With DFT (r2SCAN), we obtain for chalcopyrite beryllium silicon nitride (temperature: 300, grain: 20) a lattice thermal conductivity along c at 300 K by the Boltzmann equation in r2SCAN of 205.09 W/(m K).
Calculations on Al1 F6 Sc1 (No. 148) (temperature: 300, grain: 20) with DFT (r2SCAN) yield a lattice thermal conductivity along c at 300 K by the Boltzmann equation in r2SCAN of 6.70 W/(m K).
As measured, Y2Si2O7 (C2/m) has a thermal conductivity of 5.4 W/(m K) (295 K). Calculations on β-yttrium disilicate (temperature: 300) with DFT (r2SCAN) yield a lattice thermal conductivity along c at 300 K by the Boltzmann equation in r2SCAN of 8.23 W/(m K).
Calculations on Al4 O12 Si3 (No. 12) (temperature: 300) with DFT (r2SCAN) yield a lattice thermal conductivity along c at 300 K by the Boltzmann equation in r2SCAN of 20.14 W/(m K).
With DFT (r2SCAN), we obtain for Al2Si2O7 (C2/c) (temperature: 300) a lattice thermal conductivity along c at 300 K by the Boltzmann equation in r2SCAN of 23.04 W/(m K).
Calculations on aluminum antimonate (AlSbO₄) (No. 65) (temperature: 300) with DFT (r2SCAN) yield a lattice thermal conductivity along c at 300 K by the Boltzmann equation in r2SCAN of 58.38 W/(m K).
Calculations on Ba1 Ca1 Si1 (No. 216) (temperature: 300) with r²SCAN+rVV10 yield a lattice thermal conductivity along c at 300 K by the Boltzmann equation in r2SCAN of 3.78 W/(m K).
With r²SCAN+rVV10, we obtain for Al1 As1 Be1 Se1 (No. 160) (temperature: 300, grain: 20) a lattice thermal conductivity along c at 300 K by the Boltzmann equation in r2SCAN of 45.34 W/(m K).
Calculations on CsRbAgIn3Te6 (C2/c) (temperature: 300) with DFT (r2SCAN) yield a lattice thermal conductivity along c at 300 K by the Boltzmann equation in r2SCAN of 0.18 W/(m K).
With r²SCAN+rVV10, we obtain for Be5Te4S (I-4) (temperature: 300) a lattice thermal conductivity along c at 300 K by the Boltzmann equation in r2SCAN of 30.61 W/(m K) and a rise in the lattice thermal conductivity in r2SCAN with dispersion forces at 300 K with one isotope of each element of 19.7 %.
Calculations on B1 Cu1 O2 (No. 119) (temperature: 300) with DFT (r2SCAN) yield a lattice thermal conductivity along c at 300 K by the Boltzmann equation in r2SCAN of 59.48 W/(m K).
With DFT (r2SCAN), we obtain for Zn3AlPS3 (Amm2) (temperature: 300) a lattice thermal conductivity along c at 300 K by the Boltzmann equation in r2SCAN of 15.72 W/(m K).